Computed values

Calculations on a freestanding sheet of As$_{2}$S$_{3}$ with HSE06@PBE yield an E$_{vac}$ − E$_{CBM}$ of 3.46 eV.
Calculations on ordered Ga$_{1.5}$Al$_{0.5}$AsBi (Cm, no. 8) (in the Ga$_{3}$AlAs$_{2}$Sb$_{2}$ lattice) with SevenNet-0 (machine-learned potential) yield a frequency of the lowest Γ-point optical mode (negative values denote imaginary frequencies) of 38.14 cm⁻¹.
Calculations on Cu2PtNi (R3m) with EAM (force field) yield an atomic volume of 12.2 Å^3/atom.
Calculations on hexagonal GeSb$_{2}$Te$_{4}$ with rev-vdW-DF2 yield a unit-cell edge length a of 4.300 Å, a lattice parameter c of 39.32 Å, a crystallographic density D$_{x}$ of 6.539 g/cm^3, an average nearest-neighbor distance of 3.014 Å and a min. NN distance for Ge of 2.974 Å. Measurements on GeSb2Te4 (R-3m) find a = 4.252, c = 41.13 Å (21-layer polytype, powder, X-ray diffraction) and a density of 6.467 g/cm³ (stable, layered, calculated from lattice parameters).
With rVV10, we obtain for Pb$_{2}$BiNbO$_{6}$ (Pmm2, no. 25) a frequency of the lowest Γ-point optical mode (negative values denote imaginary frequencies) of -127.7 cm⁻¹.
Calculations on K$_{2}$SrCdSb$_{2}$ (Pmc2$_{1}$, no. 26) with PET-MAD-S 1.6 (machine-learned potential) yield a heat of formation of -0.80 eV atom⁻¹.
With PBE, we obtain for ScGaO$_{3}$ (R3c, no. 161) an atomic volume of 10.9 Å^3/atom.
With SevenNet-0 (machine-learned potential), we obtain for HfZrRe2Si2 (P-62m) (remark: without LO-TO splitting) an ω$_{max}$(Γ) of 447 cm⁻¹.
With PBE, we obtain for Co$_{4}$Hf$_{4}$Ge$_{7}$ (I4/mmm, no. 139) (under biaxial strain of -0.5% in the (001) plane) (remark: doubtful: the average over energy may be far from the value at the Fermi level itself, and can even change the other way) an electronic DOS in a window of about ±0.4 eV centered on the Fermi energy of 0.557 states/eV per atom.
Calculations on CaMgTe$_{2}$ (P3m1, no. 156) (under biaxial strain of +3.6% in the (0001) plane) with PBE0@PBE yield a calculated E$_{g}$^dir of 3.286 eV.
With LDA, we obtain for cubic Sr$_{2}$NiMoO$_{6}$ a net magnetic moment μ of 0.20 Bohr magnetons per atom.
With optB88-vdW, we obtain for ordered Sc$_{2}$Se$_{0.5}$Te$_{2.5}$ (R-3m, no. 166) an atomic volume of 29.3 Å^3/atom.
With PBEsol, we obtain for AgLiSe (P4/mmm, no. 123) an elastic stiffness c44 of -0.31 GPa.
Calculations on CdMnAsCl (R3m) (+1% biaxial strain in the (10-10) plane) with PET-OMat-S (machine-learned potential) (remark: not the ground state) yield an atomic volume of 27.9 Å^3/atom.
Calculations on TiSi$_{7}$C$_{8}$ (P3m1, no. 156) (under biaxial strain of -1.5% in the (0001) plane) with PET-OMat-S (machine-learned potential) yield an atomic volume of 10.6 Å^3/atom.
Calculations on ordered Sn$_{0.5}$Si$_{0.125}$Ge$_{0.375}$ (P3m1, no. 156) (under biaxial strain of +3% in the (0001) plane) with GFN1-xTB (tight binding) yield a strain energy per atom of 14.26 meV/atom and a half-trace of the in-plane stress tensor (compression negative) of 2.594 GPa.
With GW (G₀W₀@LDA), we obtain for wurtzite BeTe (P6$_{3}$mc, no. 186) a calculated E$_{g}$^dir of 3.716 eV. Experiment gives BeTe (zinc blende, F-43m) a smallest direct gap of 4.1 eV (300 K, optical reflection).
Calculations on NiCuAl$_{2}$ (P3m1, no. 156) with SevenNet-0 (machine-learned potential) yield a frequency of the lowest Γ-point optical mode (negative values denote imaginary frequencies) of 98.78 cm⁻¹.
With PBE, we obtain for PbCdS2 (Cm) (-2.25% uniaxial strain along [001], other dimensions held) a calculated E$_{g}$^dir of 1.452 eV.
Calculations on ordered W$_{0.25}$Mo$_{0.75}$Te$_{2}$ (Pmm2, no. 25) with r2SCAN+rVV10 yield a calculated bandgap of 0.89 eV.
Calculations on CoSi (P6$_{3}$/mmc, no. 194) (starting from the NiAs-type structure) with PW91 (remark: doubtful: it includes the strain energy of another functional's geometry) yield an E − E(P213) of 211.0 meV/atom.
With LDA, we obtain for BiRuO$_{3}$ (R3c, no. 161) an electronic DOS in a window of about ±0.2 eV centered on the Fermi energy of 0.620 states/eV per atom.
Calculations on CrSe (Fm-3m, no. 225) (at 3 GPa) with r2SCAN yield an electronic DOS in a window of about ±0.2 eV centered on the Fermi energy of 0.383 states/eV per atom, an average Fermi velocity of 6.858 10⁵ m/s, a spin polarization near E$_{F}$ of 97.45 % and a max. atomic spin moment m$_{s}$ of 3.821 μB. Measurements on CrSe (P63/mmc) at ambient pressure find an ordered moment of 2.9 μB (powder, for Cr, in the basal plane, neutron diffraction).
With PBE, we obtain for BaGaGeH (P3m1) (+3% biaxial strain in the (11-20) plane) (remark: doubtful) an average nearest-neighbor distance of 2.185 Å, a d$_{min}$(Ga–first shell) of 1.767 Å and a maximum distance from Ga to its first-shell neighbors of 1.767 Å.